Computed values

Within HSE06@PBE, substitutional N on the O site (N_O) in alpha-quartz SiO2 (on 1 of 18 sublattice sites) is found to have a calculated maximum bandgap in the neighbourhood of the Fermi energy of 3.546 eV, a calculated energy separation between the highest filled and lowest empty states of 2.821 eV, a net μ_spin per cell of 1 μB and a largest atomic spin magnetic moment of 0.284 μB. When undoped SiO2 (quartz, P3121) is measured, the band gap is 9.0 eV (approximate).
Within HSE06@PBE, a neutral In-on-Ga antisite defect (In_Ga) in Al2GaInO6 (space group R3, rhombohedral) (simulation box of 40 atoms) is found to have a calculated maximum bandgap in the neighbourhood of the Fermi energy of 4.730 eV and a calculated energy separation between the highest filled and lowest empty states of 4.730 eV.
A neutral vacancy on the Zn sublattice (V_Zn) (site 1 of 3) in Zn4Cd3MgO8 (space group Cm, monoclinic) (simulation box of 32 atoms) was studied in r²SCAN+rVV10, where its calculated maximum bandgap in the neighbourhood of the Fermi energy equals 0.926 eV and its calculated energy separation between the highest filled and lowest empty states equals 0.000 eV.
A neutral C vacancy in K2PdC2 (space group P-3m1) (30-atom cell) was studied in HSE06 (remark: doubtful), where its calculated maximum bandgap in the neighbourhood of the Fermi energy equals 1.399 eV. In the lab, K2PdC2 (P-3m1) shows an optical gap of 2.55 eV (at the absorption edge's inflection point, at an unstated temperature, by diffuse reflectance, on a powder).
A neutral vacancy on the O sublattice (V_O) (site 2 of 4) in tohdite (HAl5O8) (simulation box of 28 atoms) was studied in PBE0, where its calculated maximum bandgap in the neighbourhood of the Fermi energy equals 4.788 eV and its calculated energy separation between the highest filled and lowest empty states equals 4.788 eV.
A neutral Ta vacancy in KTaO3 (space group Pm-3m) (40-atom cell) was studied in HSEsol (remark: doubtful: the moment doesn't fit the electron count, so bands are partly filled on this k-mesh), where its calculated maximum bandgap in the neighbourhood of the Fermi energy equals 1.294 eV, its calculated energy separation between the highest filled and lowest empty states equals 0.000 eV, its net μ_spin per cell equals 4 μB and its largest atomic spin magnetic moment equals 0.480 μB. Measurements on undoped KTaO3 (Pm-3m) find a band gap of 3.5 eV (powder, diffuse reflectance).
A neutral vacancy on the O sublattice (V_O) in ilmenite-type NiMnO3 (simulation box of 40 atoms) was studied in r²SCAN+rVV10, where its calculated maximum bandgap in the neighbourhood of the Fermi energy equals 0.552 eV and its calculated energy separation between the highest filled and lowest empty states equals 0.214 eV. When NiMnO3 (rhombohedral, R-3) is measured, the band gap is 2.2 eV (nanostructure, UV-visible absorption).
Within mBJ, Ta substituting for Hf in HfZrO4 (space group P-4m2) (1 in 4) is found to have a calculated maximum bandgap in the neighbourhood of the Fermi energy of 4.420 eV and a calculated energy separation between the highest filled and lowest empty states of 0.540 eV.